cubic Bi2Zn3O6 (I-43m, No. 217) by HSE06 => calculated band gap 3.70 eV
tetragonal CuGaSi2As4 (I-4, No. 82) by HSE06 => calculated band gap 1.10 eV
tetragonal GaAl4Sb5 (I-4, No. 82) by DD-r2SCANH with spin-orbit coupling => calculated band gap 1.55 eV; vs observed: Al0.8Ga0.2Sb (alloy, F-43m): band gap 1.49 eV (300 K, cast ingot, p-type 8.6e17 to 2.8e18 cm-3, optical)
monoclinic W5Si3Te3Se7S6 (Pm, No. 6) by r2SCAN+rVV10 => calculated band gap 1.47 eV
monoclinic BaSb2 (P21/m, No. 11) by HSE06 => calculated band gap 0.00 eV
orthorhombic Ba15O14 (Fmmm, No. 69) by optB86b-vdW => calculated band gap 0.00 eV
monoclinic ZnGa2SnN4 (Pc, No. 7) by HSE06 => calculated band gap 2.18 eV
hexagonal Au3Cr7O12 (P63/mcm, No. 193) by HSE06 => calculated band gap 2.43 eV
orthorhombic MgNb2O4 (Pnnm, No. 58) by evGW0 => calculated band gap 2.33 eV
orthorhombic Sc3CO2 (Immm, No. 71) by r2SCAN => calculated band gap 0.00 eV
tetragonal ReAlSi (I4mm, No. 107) by HSE06 => calculated band gap 0.79 eV
KSe3 (C2) by r2SCAN+rVV10 => calculated band gap 0.65 eV
orthorhombic PbSeS (Ima2, No. 46) by r2SCANh => calculated band gap 0.61 eV
RuOBr2 (Immm) by HSE06 => calculated band gap 0.00 eV
tetragonal Ta6Nb4O7 (P4/mmm, No. 123) by PBEsol => calculated band gap 0.00 eV
monoclinic SrTeO3 (P21/c, No. 14) by r2SCANh => calculated band gap 4.65 eV
Ca2TaNbO4F2 (Pma2) by HSE06 => calculated band gap 2.23 eV
orthorhombic CaB2O4 (Pbcn, No. 60) by an optimally tuned hybrid => calculated band gap 9.04 eV
cubic PdTe3 (Im-3m, No. 229) by r2SCAN+rVV10 => calculated band gap 0.00 eV
trigonal LuAlTeO6 (P312, No. 149) by r2SCAN => calculated band gap 4.15 eV
tetragonal Zn3Al2Ge3P8 (P-4, No. 81) by HSE06 => calculated band gap 1.94 eV
MnSiN2 (Pmc21) by HSE06 => calculated band gap 3.50 eV; vs observed: MnSiN2 (Pna21): band gap 3.5 eV (powder, diffuse reflectance)
CuAu-ordered GaAlN2 by r2SCAN => calculated band gap 3.37 eV
monoclinic MgAl3GeN5 (P21, No. 4) by PBEsol => calculated band gap 3.44 eV